* CrB-type ZrSi, (010) face, 14.9 Å thick: PBE average nearest-neighbor distance ⟨dNN⟩ 2.651 Å, vertical distance between the film's topmost and bottommost nuclei 12.48 Å, separation of the closest pair of atoms 2.463 Å
* TiMoSi₂ [Pmn2₁], (100) face, 5.9 Å thick: PBEsol (remark: doubtful: it includes the strain energy of another functional's geometry) surface energy per unit area 2.1 J m-2
* thortveitite-type In₂Ge₂O₇ [C2/m], (110) face, 10.6 Å thick: SevenNet-l3i5 (machine-learned potential) surface energy per unit area 0.7 J m-2
* MnP-type NiSi [Pnma], (001) face, 8.3 Å thick: r2SCAN (remark: doubtful: it includes the strain energy of another functional's geometry) surface energy per unit area 2.0 J m-2
* MnCr₂O₄ [F4̄3m], Sn(Cr), substituted fraction x = 1/8: r2SCAN (remark: doubtful: the moment doesn't fit the electron count, so bands are partly filled on this k-mesh) total spin magnetic moment of the cell 21.05 μ_B, maximum spin magnetic moment on a single atom 3.927 μ_B
* CdZnTe₂ [P3m1], (112̄0) face, 9.0 Å thick: HSE06 computed minimum direct band gap 2.520 eV
* NbRuCoAl [P4mm], (110) face, 8.7 Å thick: LDA (VWN) (remark: doubtful) density of states within about 0.2 eV of the Fermi energy 0.492 states/eV per atom
* PdSeS [P2₁/c], (010) face, 11.5 Å thick: HSE06 computed minimum direct band gap 0.837 eV; vs expt.: bulk PdSeS (alloy, Pbca): band gap = 0.65 eV
* Mn₃Fe₃GaP [P4̄m2]: PBEsol volume per atom 11 A^3/atom
* PtNiAlAs [Pmn2₁], (100) face, 3.7 Å thick: PBE electron work function 4.3 eV
* BN [P6̄m2], nanosheet, 5 ML: LDA electron affinity 1.8 eV; vs expt.: BN (cubic, F-43m): electron affinity = -0.3 eV
* GeSi₉ [R3m], Ga(Si) (site 5 of 9), substituted fraction x = 1/36: LDA (remark: doubtful) total spin magnetic moment of the cell 0.000 μ_B, maximum spin magnetic moment on a single atom 0.000 μ_B
* MnP-type NiGe: r2SCAN density of states within about 0.2 eV of the Fermi energy 0.298 states/eV per atom
* omega-Zr [P6/mmm], (0001) surface, 14.7 Å film: r2SCAN electron work function 3.3 eV; vs expt.: Zr (P63/mmc): work function = 4.1 eV (thermionic emission)
* HfTiO4 [P21], (100) surface, 14.6 Å film: PBEsol computed band gap 2.3 eV; vs expt.: HfTiO4 (orthorhombic, Pbcn): optical gap = 3.42 eV (film, as deposited, indirect allowed transition, XPS Hf:Ti 0.48:0.52, optical absorption)
* HfZrO4 [Pban]: HSE06 computed band gap 5.9 eV